DFT results

Task: estimate the r²SCAN+D3(BJ)-ATM result for NiAs-type NbS [P63/mmc].
Answer: formation energy per atom -1.2 eV/atom

Task: estimate the WC result for tetragonal V5B2C [I4/mcm] (remark: doubtful: it includes the strain energy of another functional's geometry).
Answer: formation energy per atom -0.6 eV/atom

Task: estimate the DFT-HSE06 result for orthorhombic MgZnGeO4 [Imma] (remark: doubtful: it includes the strain energy of another functional's geometry).
Answer: formation energy per atom -2.1 eV/atom

Q: What does DFT-PBEsol give for cubic Ta-W-Mo compound TaW2Mo [Fm-3m]?
A: The formation energy per atom is -0.1 eV/atom.

Task: estimate the DFT-HSE06 result for trigonal TiNb3C2As2 [P3m1] (remark: doubtful: it includes the strain energy of another functional's geometry).
Answer: formation energy per atom -0.9 eV/atom

Task: estimate the DFT-HSE06 result for hexagonal copper zinc arsenide (CuZnAs) [P6_3mc] (remark: doubtful: it includes the strain energy of another functional's geometry).
Answer: formation energy per atom -0.2 eV/atom

Task: estimate the DFT-r2SCAN result for orthorhombic calcium zinc copper germanide (Ca2Zn7Cu5Ge4) [Fmm2].
Answer: formation energy per atom -0.2 eV/atom

Q: What does DFT (LDA) give for beta-quartz SiO2 (remark: doubtful: it includes the strain energy of another functional's geometry)?
A: The formation energy per atom is -3.0 eV/atom.
As measured, SiO2 (P3221) has a formation enthalpy of -910.6 kJ/mol (298.15 K, CODATA key value).